Computed values

| crystal | space group | system | method | remark | result | measured |
|---|---|---|---|---|---|---|
| rock-salt calcium telluride | Fm$\bar{3}$m, cubic | at a pressure of 1.5 GPa | LDA | - | calculated energy gap 1.17 eV | CaTe (Fm-3m) at ambient pressure: optical gap = 4.1 eV |
| In1 N2 Sc1 | R$\bar{3}$m, rhombohedral | - | MACE-MPA-0 (machine-learned potential) | - | stiffness matrix element C44 77.36 GPa; ν$_{H}$ 0.252; polycrystalline longitudinal elastic wave velocity v$_{l}$ 6.652 km s⁻¹; v$_{t}$ (polycrystal) 3.829 km s⁻¹; θ$_{D}$ from the mean sound velocity 550.3 K | - |
| B11 TiAg | - | (001) in-plane biaxial strain of -1.5% | r2SCAN | doubtful | average v$_{F}$ 2.690 10⁵ m/s; elastic strain energy 3.928 meV atom⁻¹ | - |
| ZrRuSb | F-43m | - | PBEsol | - | a 6.271 Å; crystallographic density D$_{x}$ 8.460 g cm⁻³; average nearest-neighbor distance 2.715 Å | - |
| magnesite (MgCO3) | R-3c | +1% biaxial strain in the (0001) plane, other dimensions held | PET-MAD-S 1.6+D3(BJ) (machine-learned potential) | - | elastic strain energy 1.899 meV atom⁻¹; mean biaxial stress (tension positive) 3.231 GPa | - |
| rock-salt NaCl | Fm-3m | - | r2SCAN | - | a 5.593 Å; crystallographic density D$_{x}$ 2.219 g cm⁻³; average nearest-neighbor distance 2.797 Å | a = 5.64 Å (cubic), density = 2.17 g/cm³ (halite, 298 K) |
| wurtzite mercuric sulfide | - | same cell size and shape as CdS | HSEsol | - | calculated E$_{g}$^dir 0.457 eV | unstrained HgS (hexagonal, P3121): band gap = 2.0 eV (300 K) |
| C | Fd-3m | at 4 GPa | GW (G0W0 from LDA) | - | calculated E$_{g}$^dir 7.397 eV | C (Fd-3m) at ambient pressure: smallest direct gap = 7.3 eV (ultraviolet reflectance with Kramers-Kronig analysis) |